Calculated properties

Compound & Symmetry & System & Functional & Computed direct gap E$_{g}$,dir [eV] & expt. \\
\hline
rhombohedral LuNaS$_{2}$ & R$\bar{3}$m, no. 166 & - & HSE06@PBE & 4.436 & - \\
cubic HfO$_{2}$ & Fm$\bar{3}$m, no. 225 & - & GW (G0W0 from PBE) & 5.525 & HfO2 (phase not stated): smallest direct gap = 5.9 eV \\
tetragonal LiSbO$_{2}$ & P4mm, no. 99 & - & PBE+D3 & 1.516 & - \\
cubic CdF$_{2}$ & - & P = 1.5 GPa & HSE06@PBE & 5.646 & CdF2 (Fm-3m) at ambient pressure: smallest direct gap = 8.7 eV \\